Calculations on Ga2PAs [#115] (applied [110]–[001] shear of +2.25%) with GW (G0W0@PBEsol) yield a calculated energy gap of 1.4 eV. Experiment gives unstrained Ga2PAs (alloy, F-43m) a band gap of 2.0 eV (300 K).
With DFT-HSE06, we obtain for Pb4SSe3 [P4/mmm] (-1.5% uniaxial strain along [001]) a calculated energy gap of 0.5 eV.
Calculations on Bi2AlGaO6 [#148] (at 15 GPa) with HSE06@PBE yield a calculated energy gap of 3.7 eV.
Calculations on Ge2SiN4 [#11] with PBE0 yield a calculated energy gap of 4.8 eV.
Calculations on ZnSnO3 [C2/m] with LAK yield a calculated energy gap of 1.6 eV. In experiments on ZnSnO3 (R-3), the optical gap is 3.7 eV (at an unstated temperature, by optical absorption).
With HSE06@PBE, we obtain for CdSe [P63mc] (on the lattice of CdS) a calculated energy gap of 1.8 eV. Measurements on unstrained CdSe (P63mc) find a band gap of 1.7 eV (bulk).
With PBEsol+D3, we obtain for In2GaAlAs2P2 [#25] a calculated energy gap of 0.9 eV.
Calculations on Sc4InN5 [#166] with DFT-PBEsol yield a calculated energy gap of 0.4 eV.